Computed values

formula, symmetry, case, theory, remark, V/N [Å³ per atom], experiment
CaFeGe2Ir, "I-4m2, No. 119", -, r²SCAN, -, 18, -
CdHgMgS3, "P3m1, No. 156", -, GGA-PBEsol, -, 24, -
O2Ru, "P42/mnm, No. 136", -, r²SCAN, -, 10, volume = 10.46 Å³/atom (diffraction)
C24H56BiI9N4, "P-1, No. 2", -, HSE06, doubtful: the cell may not be fully relaxed, 14, "volume = 12.49 Å³/atom (290 K, diffraction)"
HgPb5S6, "C2/m, No. 12", +0.8% isotropic strain within the (001) plane, r²SCAN, -, 26, -
CuGe2SSe2, "P3m1, No. 156", -, PET-MAD-S 1.6 (machine-learned potential), -, 19, -
AgCaGa3, "I4mm, No. 107", -, SCAN+rVV10, -, 20, -
Pb2S3Sn, "Amm2, No. 38", -, GGA-PBEsol, -, 24, -